DFT (r2SCAN) run on Li₄Ta₃NbO₁₂ (R3) finished: lattice thermal conductivity along a at 300 K by the Boltzmann equation in r2SCAN = 4.28 W/(m K), lattice thermal conductivity along b at 300 K by the Boltzmann equation in r2SCAN = 4.28 W/(m K), lattice thermal conductivity along c at 300 K by the Boltzmann equation in r2SCAN = 5.19 W/(m K), free path beyond which half of the heat is carried at 300 K by the Boltzmann equation in r2SCAN = 23.6 nm, mean lattice thermal conductivity with one isotope of each element at 300 K by the Boltzmann equation in r2SCAN = 4.60 W/(m K), share of the heat-carrying phonons' scattering that is by four-phonon collisions at 300 K by the Boltzmann equation in r2SCAN = 6.2 %
r²SCAN+rVV10 run on Si₂BP (I4̄2d) finished: lattice thermal conductivity along a at 300 K by the Boltzmann equation in r2SCAN = 163.01 W/(m K), lattice thermal conductivity along b at 300 K by the Boltzmann equation in r2SCAN = 163.01 W/(m K), lattice thermal conductivity along c at 300 K by the Boltzmann equation in r2SCAN = 165.25 W/(m K), free path beyond which half of the heat is carried at 300 K by the Boltzmann equation in r2SCAN = 470.3 nm, mean lattice thermal conductivity with one isotope of each element at 300 K by the Boltzmann equation in r2SCAN = 174.73 W/(m K), share of the heat-carrying phonons' scattering that is by four-phonon collisions at 300 K by the Boltzmann equation in r2SCAN = 4.0 %
r²SCAN+rVV10 run on Ac₃AlSe₆ (Cmc2₁) finished: lattice thermal conductivity along a at 300 K by the Boltzmann equation in r2SCAN = 1.84 W/(m K), lattice thermal conductivity along b at 300 K by the Boltzmann equation in r2SCAN = 1.53 W/(m K), lattice thermal conductivity along c at 300 K by the Boltzmann equation in r2SCAN = 2.04 W/(m K), free path beyond which half of the heat is carried at 300 K by the Boltzmann equation in r2SCAN = 63.2 nm, mean lattice thermal conductivity with one isotope of each element at 300 K by the Boltzmann equation in r2SCAN = 1.82 W/(m K), share of the heat-carrying phonons' scattering that is by four-phonon collisions at 300 K by the Boltzmann equation in r2SCAN = 4.6 %
r²SCAN+rVV10 run on AgCuAl₂S₄ (I4̄2m) finished: lattice thermal conductivity along a at 300 K by the Boltzmann equation in r2SCAN = 4.20 W/(m K), lattice thermal conductivity along b at 300 K by the Boltzmann equation in r2SCAN = 4.20 W/(m K), lattice thermal conductivity along c at 300 K by the Boltzmann equation in r2SCAN = 1.83 W/(m K), free path beyond which half of the heat is carried at 300 K by the Boltzmann equation in r2SCAN = 15.7 nm, mean lattice thermal conductivity with one isotope of each element at 300 K by the Boltzmann equation in r2SCAN = 3.42 W/(m K), share of the heat-carrying phonons' scattering that is by four-phonon collisions at 300 K by the Boltzmann equation in r2SCAN = 18.2 %
DFT (r2SCAN) run on Al10Si2O19 (Pm) finished: lattice thermal conductivity along a at 300 K by the Boltzmann equation in r2SCAN = 8.08 W/(m K), lattice thermal conductivity along b at 300 K by the Boltzmann equation in r2SCAN = 35.48 W/(m K), lattice thermal conductivity along c at 300 K by the Boltzmann equation in r2SCAN = 7.06 W/(m K), free path beyond which half of the heat is carried at 300 K by the Boltzmann equation in r2SCAN = 29.4 nm, mean lattice thermal conductivity with one isotope of each element at 300 K by the Boltzmann equation in r2SCAN = 16.91 W/(m K), share of the heat-carrying phonons' scattering that is by four-phonon collisions at 300 K by the Boltzmann equation in r2SCAN = 7.4 %
r²SCAN+rVV10 run on GeTe₂ (I4̄2d) finished: lattice thermal conductivity along a at 300 K by the Boltzmann equation in r2SCAN = 1.04 W/(m K), lattice thermal conductivity along b at 300 K by the Boltzmann equation in r2SCAN = 1.04 W/(m K), lattice thermal conductivity along c at 300 K by the Boltzmann equation in r2SCAN = 1.77 W/(m K), free path beyond which half of the heat is carried at 300 K by the Boltzmann equation in r2SCAN = 15.0 nm, mean lattice thermal conductivity with one isotope of each element at 300 K by the Boltzmann equation in r2SCAN = 1.31 W/(m K), share of the heat-carrying phonons' scattering that is by four-phonon collisions at 300 K by the Boltzmann equation in r2SCAN = 13.6 %
DFT (r2SCAN) run on MgZn7O8 (Cm) finished: lattice thermal conductivity along a at 300 K by the Boltzmann equation in r2SCAN = 28.10 W/(m K), lattice thermal conductivity along b at 300 K by the Boltzmann equation in r2SCAN = 26.10 W/(m K), lattice thermal conductivity along c at 300 K by the Boltzmann equation in r2SCAN = 28.24 W/(m K), free path beyond which half of the heat is carried at 300 K by the Boltzmann equation in r2SCAN = 155.6 nm, mean lattice thermal conductivity with one isotope of each element at 300 K by the Boltzmann equation in r2SCAN = 29.25 W/(m K), share of the heat-carrying phonons' scattering that is by four-phonon collisions at 300 K by the Boltzmann equation in r2SCAN = 9.4 %
DFT (r2SCAN) run on trirutile FeTa₂O₆ (remark: without scattering by spins) finished: lattice thermal conductivity along a at 300 K by the Boltzmann equation in r2SCAN = 5.97 W/(m K), lattice thermal conductivity along b at 300 K by the Boltzmann equation in r2SCAN = 5.97 W/(m K), lattice thermal conductivity along c at 300 K by the Boltzmann equation in r2SCAN = 5.25 W/(m K), mean lattice thermal conductivity with one isotope of each element at 300 K by the Boltzmann equation in r2SCAN = 5.74 W/(m K), lattice thermal conductivity in its best direction at 300 K by the Boltzmann equation in r2SCAN = 5.97 W/(m K)
r²SCAN+rVV10 run on Ga₄SiSb₂Te (I4̄2m) finished: lattice thermal conductivity along a at 300 K by the Boltzmann equation in r2SCAN = 13.93 W/(m K), lattice thermal conductivity along b at 300 K by the Boltzmann equation in r2SCAN = 13.93 W/(m K), lattice thermal conductivity along c at 300 K by the Boltzmann equation in r2SCAN = 11.93 W/(m K), free path beyond which half of the heat is carried at 300 K by the Boltzmann equation in r2SCAN = 128.5 nm, mean lattice thermal conductivity with one isotope of each element at 300 K by the Boltzmann equation in r2SCAN = 13.60 W/(m K), share of the heat-carrying phonons' scattering that is by four-phonon collisions at 300 K by the Boltzmann equation in r2SCAN = 11.9 %
r²SCAN+D4 run on Ge2Se3 (R-3m) (remark: without scattering by electrons; metallic, and in good metals electrons carry most of the heat; the lattice part leaves out scattering by electrons, so may be too high) finished: lattice thermal conductivity along a at 300 K by the Boltzmann equation in r2SCAN = 3.81 W/(m K), lattice thermal conductivity along b at 300 K by the Boltzmann equation in r2SCAN = 3.81 W/(m K), lattice thermal conductivity along c at 300 K by the Boltzmann equation in r2SCAN = 0.68 W/(m K), mean lattice thermal conductivity with one isotope of each element at 300 K by the Boltzmann equation in r2SCAN = 2.80 W/(m K), lattice thermal conductivity in r2SCAN with dispersion forces at 300 K in the best direction = 3.8 W/(m K)
DFT (r2SCAN) run on Cu₂ZnSiTeS₃ (Cm) finished: lattice thermal conductivity along a at 300 K by the Boltzmann equation in r2SCAN = 6.54 W/(m K), lattice thermal conductivity along b at 300 K by the Boltzmann equation in r2SCAN = 5.10 W/(m K), lattice thermal conductivity along c at 300 K by the Boltzmann equation in r2SCAN = 5.87 W/(m K), free path beyond which half of the heat is carried at 300 K by the Boltzmann equation in r2SCAN = 138.2 nm, mean lattice thermal conductivity with one isotope of each element at 300 K by the Boltzmann equation in r2SCAN = 5.77 W/(m K), share of the heat-carrying phonons' scattering that is by four-phonon collisions in r2SCAN at 300 K = 12.2 %
r²SCAN+rVV10 run on Ba₂Ag₂Te₃ (C2/m) finished: lattice thermal conductivity along a at 300 K by the Boltzmann equation in r2SCAN = 0.49 W/(m K), lattice thermal conductivity along b at 300 K by the Boltzmann equation in r2SCAN = 0.57 W/(m K), lattice thermal conductivity along c at 300 K by the Boltzmann equation in r2SCAN = 0.50 W/(m K), free path beyond which half of the heat is carried at 300 K by the Boltzmann equation in r2SCAN = 20.4 nm, mean lattice thermal conductivity with one isotope of each element at 300 K by the Boltzmann equation in r2SCAN = 0.51 W/(m K), share of the heat-carrying phonons' scattering that is by four-phonon collisions at 300 K by the Boltzmann equation in r2SCAN = 23.3 %
DFT (r2SCAN) run on PrVO₄ (P2₁/c) finished: lattice thermal conductivity along a at 300 K by the Boltzmann equation in r2SCAN = 2.62 W/(m K), lattice thermal conductivity along b at 300 K by the Boltzmann equation in r2SCAN = 2.39 W/(m K), lattice thermal conductivity along c at 300 K by the Boltzmann equation in r2SCAN = 2.51 W/(m K), free path beyond which half of the heat is carried at 300 K by the Boltzmann equation in r2SCAN = 12.8 nm, mean lattice thermal conductivity with one isotope of each element at 300 K by the Boltzmann equation in r2SCAN = 2.39 W/(m K), share of the heat-carrying phonons' scattering that is by four-phonon collisions at 300 K by the Boltzmann equation in r2SCAN = 11.5 %
r²SCAN+rVV10 run on Ge₃As₂P (C2/m) finished: lattice thermal conductivity along a at 300 K by the Boltzmann equation in r2SCAN = 5.92 W/(m K), lattice thermal conductivity along b at 300 K by the Boltzmann equation in r2SCAN = 33.63 W/(m K), lattice thermal conductivity along c at 300 K by the Boltzmann equation in r2SCAN = 7.99 W/(m K), free path beyond which half of the heat is carried at 300 K by the Boltzmann equation in r2SCAN = 95.5 nm, mean lattice thermal conductivity with one isotope of each element at 300 K by the Boltzmann equation in r2SCAN = 17.96 W/(m K), share of the heat-carrying phonons' scattering that is by four-phonon collisions at 300 K by the Boltzmann equation in r2SCAN = 7.0 %
DFT (r2SCAN) run on PdIr2F9 (P321) (remark: without scattering by electrons or spins) finished: lattice thermal conductivity along a at 300 K by the Boltzmann equation in r2SCAN = 3.04 W/(m K), lattice thermal conductivity along b at 300 K by the Boltzmann equation in r2SCAN = 3.04 W/(m K), lattice thermal conductivity along c at 300 K by the Boltzmann equation in r2SCAN = 5.38 W/(m K), mean lattice thermal conductivity with one isotope of each element at 300 K by the Boltzmann equation in r2SCAN = 3.84 W/(m K), lattice thermal conductivity in its best direction at 300 K by the Boltzmann equation in r2SCAN = 5.38 W/(m K)
r²SCAN+rVV10 run on LuOF (P2₁/c) finished: lattice thermal conductivity along a at 300 K by the Boltzmann equation in r2SCAN = 5.91 W/(m K), lattice thermal conductivity along b at 300 K by the Boltzmann equation in r2SCAN = 8.25 W/(m K), lattice thermal conductivity along c at 300 K by the Boltzmann equation in r2SCAN = 9.35 W/(m K), free path beyond which half of the heat is carried at 300 K by the Boltzmann equation in r2SCAN = 29.4 nm, mean lattice thermal conductivity with one isotope of each element at 300 K by the Boltzmann equation in r2SCAN = 7.93 W/(m K), share of the heat-carrying phonons' scattering that is by four-phonon collisions at 300 K by the Boltzmann equation in r2SCAN = 8.0 %
DFT (r2SCAN) run on Ba₃Sc₂O₆ (I4/mmm) finished: lattice thermal conductivity along a at 300 K by the Boltzmann equation in r2SCAN = 5.04 W/(m K), lattice thermal conductivity along b at 300 K by the Boltzmann equation in r2SCAN = 5.04 W/(m K), lattice thermal conductivity along c at 300 K by the Boltzmann equation in r2SCAN = 3.26 W/(m K), free path beyond which half of the heat is carried at 300 K by the Boltzmann equation in r2SCAN = 17.0 nm, mean lattice thermal conductivity with one isotope of each element at 300 K by the Boltzmann equation in r2SCAN = 4.46 W/(m K), share of the heat-carrying phonons' scattering that is by four-phonon collisions at 300 K by the Boltzmann equation in r2SCAN = 9.5 %
r²SCAN+D4 run on Sb₂Te₂S (R3̄m) finished: lattice thermal conductivity along a at 300 K by the Boltzmann equation in r2SCAN = 1.87 W/(m K), lattice thermal conductivity along b at 300 K by the Boltzmann equation in r2SCAN = 1.87 W/(m K), lattice thermal conductivity along c at 300 K by the Boltzmann equation in r2SCAN = 0.53 W/(m K), share of the heat-carrying phonons' scattering that is by four-phonon collisions at 300 K by the Boltzmann equation in r2SCAN = 15.0 %, free path beyond which half of the heat is carried at 300 K by the Boltzmann equation in r2SCAN = 19.7 nm, mean lattice thermal conductivity with one isotope of each element at 300 K by the Boltzmann equation in r2SCAN = 1.43 W/(m K)
DFT (r2SCAN) run on K₂PtC₂ (P3̄m1) finished: lattice thermal conductivity along a at 300 K by the Boltzmann equation in r2SCAN = 2.31 W/(m K), lattice thermal conductivity along b at 300 K by the Boltzmann equation in r2SCAN = 2.31 W/(m K), lattice thermal conductivity along c at 300 K by the Boltzmann equation in r2SCAN = 21.07 W/(m K), free path beyond which half of the heat is carried at 300 K by the Boltzmann equation in r2SCAN = 30.7 nm, mean lattice thermal conductivity with one isotope of each element at 300 K by the Boltzmann equation in r2SCAN = 8.62 W/(m K), share of the heat-carrying phonons' scattering that is by four-phonon collisions at 300 K by the Boltzmann equation in r2SCAN = 21.0 %
DFT (r2SCAN) run on LuAuO2 (R-3m) finished: lattice thermal conductivity along a at 300 K by the Boltzmann equation in r2SCAN = 8.86 W/(m K), lattice thermal conductivity along b at 300 K by the Boltzmann equation in r2SCAN = 8.86 W/(m K), lattice thermal conductivity along c at 300 K by the Boltzmann equation in r2SCAN = 7.08 W/(m K), free path beyond which half of the heat is carried at 300 K by the Boltzmann equation in r2SCAN = 33.9 nm, mean lattice thermal conductivity with one isotope of each element at 300 K by the Boltzmann equation in r2SCAN = 8.27 W/(m K), share of the heat-carrying phonons' scattering that is by four-phonon collisions at 300 K by the Boltzmann equation in r2SCAN = 20.6 %
r²SCAN+rVV10 run on BaCaSn (Pnma) finished: lattice thermal conductivity along a at 300 K by the Boltzmann equation in r2SCAN = 1.63 W/(m K), lattice thermal conductivity along b at 300 K by the Boltzmann equation in r2SCAN = 1.98 W/(m K), lattice thermal conductivity along c at 300 K by the Boltzmann equation in r2SCAN = 1.66 W/(m K), free path beyond which half of the heat is carried at 300 K by the Boltzmann equation in r2SCAN = 27.9 nm, mean lattice thermal conductivity with one isotope of each element at 300 K by the Boltzmann equation in r2SCAN = 1.78 W/(m K), share of the heat-carrying phonons' scattering that is by four-phonon collisions in r2SCAN with dispersion forces at 300 K = 10.2 %
DFT (r2SCAN) run on xenotime-type HoAsO₄ finished: lattice thermal conductivity along a at 300 K by the Boltzmann equation in r2SCAN = 10.16 W/(m K), lattice thermal conductivity along b at 300 K by the Boltzmann equation in r2SCAN = 10.16 W/(m K), lattice thermal conductivity along c at 300 K by the Boltzmann equation in r2SCAN = 12.95 W/(m K), free path beyond which half of the heat is carried at 300 K by the Boltzmann equation in r2SCAN = 52.3 nm, mean lattice thermal conductivity with one isotope of each element at 300 K by the Boltzmann equation in r2SCAN = 11.10 W/(m K), share of the heat-carrying phonons' scattering that is by four-phonon collisions at 300 K by the Boltzmann equation in r2SCAN = 5.0 %
DFT (r2SCAN) run on Ag₂GaAlS₄ (I4̄) finished: lattice thermal conductivity along a at 300 K by the Boltzmann equation in r2SCAN = 1.04 W/(m K), lattice thermal conductivity along b at 300 K by the Boltzmann equation in r2SCAN = 1.04 W/(m K), lattice thermal conductivity along c at 300 K by the Boltzmann equation in r2SCAN = 0.83 W/(m K), free path beyond which half of the heat is carried at 300 K by the Boltzmann equation in r2SCAN = 14.4 nm, mean lattice thermal conductivity with one isotope of each element at 300 K by the Boltzmann equation in r2SCAN = 0.97 W/(m K), share of the heat-carrying phonons' scattering that is by four-phonon collisions at 300 K by the Boltzmann equation in r2SCAN = 32.0 %
r²SCAN+rVV10 run on GaAl4Sb5 (Imm2) finished: lattice thermal conductivity along a at 300 K by the Boltzmann equation in r2SCAN = 41.83 W/(m K), lattice thermal conductivity along b at 300 K by the Boltzmann equation in r2SCAN = 32.62 W/(m K), lattice thermal conductivity along c at 300 K by the Boltzmann equation in r2SCAN = 36.63 W/(m K), free path beyond which half of the heat is carried at 300 K by the Boltzmann equation in r2SCAN = 757.1 nm, mean lattice thermal conductivity with one isotope of each element at 300 K by the Boltzmann equation in r2SCAN = 37.75 W/(m K), share of the heat-carrying phonons' scattering that is by four-phonon collisions at 300 K by the Boltzmann equation in r2SCAN = 16.5 %
DFT (r2SCAN) run on ordered Ga₀.₅Al₀.₅Sb (R3m) finished: lattice thermal conductivity along a at 300 K by the Boltzmann equation in r2SCAN = 42.00 W/(m K), lattice thermal conductivity along b at 300 K by the Boltzmann equation in r2SCAN = 42.00 W/(m K), lattice thermal conductivity along c at 300 K by the Boltzmann equation in r2SCAN = 38.54 W/(m K), free path beyond which half of the heat is carried at 300 K by the Boltzmann equation in r2SCAN = 871.2 nm, mean lattice thermal conductivity with one isotope of each element at 300 K by the Boltzmann equation in r2SCAN = 41.75 W/(m K), share of the heat-carrying phonons' scattering that is by four-phonon collisions at 300 K by the Boltzmann equation in r2SCAN = 16.9 %
DFT (r2SCAN) run on Hg₂ZnS₃ (Cmc2₁) finished: lattice thermal conductivity along a at 300 K by the Boltzmann equation in r2SCAN = 0.63 W/(m K), lattice thermal conductivity along b at 300 K by the Boltzmann equation in r2SCAN = 0.66 W/(m K), lattice thermal conductivity along c at 300 K by the Boltzmann equation in r2SCAN = 1.02 W/(m K), free path beyond which half of the heat is carried at 300 K by the Boltzmann equation in r2SCAN = 31.4 nm, mean lattice thermal conductivity with one isotope of each element at 300 K by the Boltzmann equation in r2SCAN = 0.78 W/(m K), share of the heat-carrying phonons' scattering that is by four-phonon collisions at 300 K by the Boltzmann equation in r2SCAN = 34.3 %
DFT (r2SCAN) run on Zn2Ge2AsP3 (C2) finished: lattice thermal conductivity along a at 300 K by the Boltzmann equation in r2SCAN = 27.60 W/(m K), lattice thermal conductivity along b at 300 K by the Boltzmann equation in r2SCAN = 25.53 W/(m K), lattice thermal conductivity along c at 300 K by the Boltzmann equation in r2SCAN = 29.68 W/(m K), free path beyond which half of the heat is carried at 300 K by the Boltzmann equation in r2SCAN = 370.3 nm, mean lattice thermal conductivity with one isotope of each element at 300 K by the Boltzmann equation in r2SCAN = 29.47 W/(m K), share of the heat-carrying phonons' scattering that is by four-phonon collisions at 300 K by the Boltzmann equation in r2SCAN = 7.4 %
DFT (r2SCAN) run on Y3IrO6 (R-3) finished: lattice thermal conductivity along a at 300 K by the Boltzmann equation in r2SCAN = 9.48 W/(m K), lattice thermal conductivity along b at 300 K by the Boltzmann equation in r2SCAN = 9.48 W/(m K), lattice thermal conductivity along c at 300 K by the Boltzmann equation in r2SCAN = 6.50 W/(m K), free path beyond which half of the heat is carried at 300 K by the Boltzmann equation in r2SCAN = 69.0 nm, mean lattice thermal conductivity with one isotope of each element at 300 K by the Boltzmann equation in r2SCAN = 8.50 W/(m K), share of the heat-carrying phonons' scattering that is by four-phonon collisions in r2SCAN at 300 K = 4.38 %
r²SCAN+rVV10 run on Zn₂GeSe₄ (I4̄2m) finished: lattice thermal conductivity along a at 300 K by the Boltzmann equation in r2SCAN = 5.74 W/(m K), lattice thermal conductivity along b at 300 K by the Boltzmann equation in r2SCAN = 5.74 W/(m K), lattice thermal conductivity along c at 300 K by the Boltzmann equation in r2SCAN = 9.22 W/(m K), free path beyond which half of the heat is carried at 300 K by the Boltzmann equation in r2SCAN = 85.6 nm, mean lattice thermal conductivity with one isotope of each element at 300 K by the Boltzmann equation in r2SCAN = 7.13 W/(m K), share of the heat-carrying phonons' scattering that is by four-phonon collisions at 300 K by the Boltzmann equation in r2SCAN = 9.2 %
r²SCAN+rVV10 run on AgMgInSe₃ (Cm) finished: lattice thermal conductivity along a at 300 K by the Boltzmann equation in r2SCAN = 1.05 W/(m K), lattice thermal conductivity along b at 300 K by the Boltzmann equation in r2SCAN = 1.50 W/(m K), lattice thermal conductivity along c at 300 K by the Boltzmann equation in r2SCAN = 0.95 W/(m K), free path beyond which half of the heat is carried at 300 K by the Boltzmann equation in r2SCAN = 14.5 nm, mean lattice thermal conductivity with one isotope of each element at 300 K by the Boltzmann equation in r2SCAN = 1.18 W/(m K), share of the heat-carrying phonons' scattering that is by four-phonon collisions at 300 K by the Boltzmann equation in r2SCAN = 38.0 %
DFT (r2SCAN) run on cubic ZnS finished: lattice thermal conductivity along a at 300 K by the Boltzmann equation in r2SCAN = 36.18 W/(m K), lattice thermal conductivity along b at 300 K by the Boltzmann equation in r2SCAN = 36.18 W/(m K), lattice thermal conductivity along c at 300 K by the Boltzmann equation in r2SCAN = 36.18 W/(m K), free path beyond which half of the heat is carried at 300 K by the Boltzmann equation in r2SCAN = 291.9 nm, mean lattice thermal conductivity with one isotope of each element at 300 K by the Boltzmann equation in r2SCAN = 40.80 W/(m K), share of the heat-carrying phonons' scattering that is by four-phonon collisions at 300 K by the Boltzmann equation in r2SCAN = 18.0 %; vs measured: thermal conductivity 0.27 W/(cm K), or 27 W/(m K) (cubic, 300 K), thermal conductivity 27 W/(m K) (300 K)
DFT (r2SCAN) run on KMgAsO₄ (R3̄) finished: lattice thermal conductivity along a at 300 K by the Boltzmann equation in r2SCAN = 5.13 W/(m K), lattice thermal conductivity along b at 300 K by the Boltzmann equation in r2SCAN = 5.13 W/(m K), lattice thermal conductivity along c at 300 K by the Boltzmann equation in r2SCAN = 2.45 W/(m K), free path beyond which half of the heat is carried at 300 K by the Boltzmann equation in r2SCAN = 48.2 nm, mean lattice thermal conductivity with one isotope of each element at 300 K by the Boltzmann equation in r2SCAN = 4.26 W/(m K), share of the heat-carrying phonons' scattering that is by four-phonon collisions at 300 K by the Boltzmann equation in r2SCAN = 9.4 %